## 36H-CSi (space group P3m1, #156)
PBEsol+D3(BJ) results
atomic volume: 10 Å³ per atom
measured: volume 10.33 Å³/atom (diffraction)

## MoNiRuW (space group Pmm2, #25)
DFT-PBEsol results
atomic volume: 14 Å³ per atom

## GaRh (space group P213, #198), (001)-plane biaxial strain: -1%
optPBE-vdW results
atomic volume: 14 Å³ per atom
measured: unstrained GaRh (Pm-3m): volume 13.55 Å³/atom (diffraction)

## CuGa4Ir3La2 (space group P-4m2, #115), (110)-plane biaxial strain: +2%
DFT-r2SCAN results
atomic volume: 19 Å³ per atom

## GeNi6Sc4Si (space group P-3m1, #164), +0.8% axial strain in the [11-20] direction
DFT-PBEsol results
atomic volume: 14 Å³ per atom

## In2GaAlP4 (space group R3m), -1.6% biaxial strain in the (0001) plane
DFT-r2SCAN results
atomic volume: 22 Å³ per atom

## CuSnSb2 (space group I-42d), -1.5% biaxial strain in the (001) plane
DFT-r2SCAN results
atomic volume: 29 Å³ per atom

## C22F14 (space group C2/m, #12)
PET-OMAD-S+D3(BJ) (machine-learned potential) results
atomic volume: 13 Å³ per atom
measured: volume 12.50 Å³/atom (diffraction)

## AsSc4Se3 (space group Cmmm, #65), +1.5% axial strain in the [010] direction
DFT-PBEsol results
atomic volume: 20 Å³ per atom

## Co2FeGe (space group P4/mmm, #123), (001)-plane biaxial strain: +1.6%
DFT-PBEsol results
atomic volume: 11 Å³ per atom

## CaNiSi2 (space group Cmmm, #65)
DFT-r2SCAN results
atomic volume: 17 Å³ per atom

## AlCu2Rh (space group Pmm2, #25)
WC results
atomic volume: 13 Å³ per atom

## RuTa8 (space group I4/mmm, #139), (100)-plane biaxial strain: -3%
DFT-PBEsol results
atomic volume: 17 Å³ per atom

## Cu2CdGeS4 (space group Aem2)
DFT-PBEsol results
atomic volume: 19 Å³ per atom
measured: Cu2CdGeS4 (Pmn21): volume 19.85 Å³/atom (diffraction)

## Pb4SnS4Te (space group I4mm), +0.5% uniaxial strain along [100]
DFT-PBEsol results
atomic volume: 28 Å³ per atom

## AlCo5MoPt (space group Amm2, #38)
MACE-MPA-0 (machine-learned potential) results
atomic volume: 12 Å³ per atom

## C4Cl4S3 (space group P-1, #2), (001)-plane biaxial strain: -1.5%
r²SCAN+rVV10 results
atomic volume: 20 Å³ per atom
measured: unstrained C4Cl4S3 (P-1): volume 21.18 Å³/atom (180 K, diffraction)

## Mg4NSb2 (space group I4/mmm, #139)
PET-OMat-S (machine-learned potential) results
atomic volume: 20 Å³ per atom

## CoIrAl2 (space group I4/mmm)
DFT-PBEsol results
atomic volume: 12 Å³ per atom

## Ir3Ni2 (space group I4/mmm, #139)
DFT-PBEsol results
atomic volume: 13 Å³ per atom

## Te2V (space group P63mc, #186), under an applied pressure of 1 GPa
rev-vdW-DF2 results
atomic volume: 24 Å³ per atom
measured: Te2V (C2/m) at ambient pressure: volume 24.47 Å³/atom (diffraction)

## AuBa5Zn4 (space group P4/mmm, #123), +0.75% axial strain in the [100] direction
DFT-r2SCAN results
atomic volume: 34 Å³ per atom

## CrI6Na3 (space group P-31c, #163)
DFT-PBEsol results
atomic volume: 35 Å³ per atom

## Co3Ge3MoSi (space group P1, #1), under an applied pressure of 2.5 GPa
BEEF-vdW results
atomic volume: 13 Å³ per atom